First-principles data

At the HSE06 level, ScCuS2 (No. 122) shows a calculated minimum direct band gap of 2.532 eV. Measurements on ScCuS2 (P3m1) find a smallest direct gap of 2.3 eV (optical absorption).
According to BEEF-vdW, AgScS2 (No. 164) has a calculated minimum direct band gap of 1.551 eV.
According to HISS, Mg2SrH6 (No. 162) (under biaxial strain of -0.75% in the (11-20) plane) has a calculated minimum direct band gap of 4.509 eV, a ΔE vs. the undeformed cell of 0.323 meV atom⁻¹ and a direction-averaged in-plane stress σ_ip (positive for tension) of -0.540 GPa.
At the GW (G₀W₀@r²SCAN) level, beta-cristobalite-type GeO2 (I-42d) (+2% biaxial strain in the (001) plane) shows a calculated minimum direct band gap of 7.138 eV. Measurements on unstrained GeO2 (rutile, P42/mnm) find a band gap of 4.68 eV (10 K, optical absorption).
According to r²SCAN0, InGa5Sb6 (R3) (-1% biaxial strain in the (0001) plane) has a calculated minimum direct band gap of 1.429 eV.
At the LAK level, MgK2I4 (No. 139) shows a calculated minimum direct band gap of 3.472 eV.
At the GLLB-SC level, WNa2O4 (No. 121) shows a calculated minimum direct band gap of 8.276 eV.
At the r²SCAN+D3(BJ) level, YBa2O3F (No. 129) shows a calculated minimum direct band gap of 3.869 eV.
According to HSE06, Mg3N2 (No. 167) has a calculated minimum direct band gap of 2.321 eV. Experimentally, Mg3N2 (anti-bixbyite, Ia-3) has a band gap of 2.8 eV.
According to PBEsol, TaInO4 (No. 65) (-1% [100] uniaxial strain) has a calculated minimum direct band gap of 2.491 eV.
At the HSE06 level, Al5In2As6Sb (No. 160) shows a calculated minimum direct band gap of 0.347 eV.
According to r²SCAN, V2MgO6 (No. 12) has a calculated minimum direct band gap of 3.131 eV.
According to HSE06, rock-salt PbTe (No. 225) (+2.4% [111] uniaxial strain) has a calculated minimum direct band gap of 1.162 eV, a ΔE vs. the undeformed cell of 2.631 meV atom⁻¹ and a uniaxial stress (tension positive) of 1.033 GPa. In the lab, unstrained PbTe (rocksalt, Fm-3m) shows a smallest direct gap of 0.32 eV (300 K).
According to M06, Ga2SSe2 (No. 44) has a calculated minimum direct band gap of 3.056 eV.
According to LDA, MgCd6Se6Te (R3m) has a calculated minimum direct band gap of 0.332 eV.
At the r²SCAN level, Ca3BeN2O (P4/mmm) shows a calculated minimum direct band gap of 1.808 eV.
At the HSE06 level, In4RbI5 (No. 87) shows a calculated minimum direct band gap of 2.339 eV.
At the HSE06 level, Ga4C3 (No. 166) (under biaxial strain of -0.8% in the (0001) plane) shows a calculated minimum direct band gap of 2.201 eV, a ΔE vs. the undeformed cell of 2.136 meV atom⁻¹ and a direction-averaged in-plane stress σ_ip (positive for tension) of -3.524 GPa.
According to rVV10, NiO2F2 (No. 2) has a calculated minimum direct band gap of 0.761 eV.
According to r²SCAN+D3(BJ), Ga3InTe3S (No. 156) has a calculated minimum direct band gap of 0.946 eV.
At the DD-RSH-CAM level, elpasolite LaLiCs2Cl6 shows a calculated minimum direct band gap of 8.232 eV.
According to PBEsol, Mg2HgO3 (P42/mmc) has a calculated minimum direct band gap of 0.644 eV.
According to PBE0, Ba2H3Br (No. 164) has a calculated minimum direct band gap of 4.111 eV.
At the HISS level, Sr4GeTeI2 (No. 10) (-1.5% [100] uniaxial strain) shows a calculated minimum direct band gap of 0.798 eV, a ΔE vs. the undeformed cell of 1.088 meV atom⁻¹ and a uniaxial stress (tension positive) of -0.597 GPa.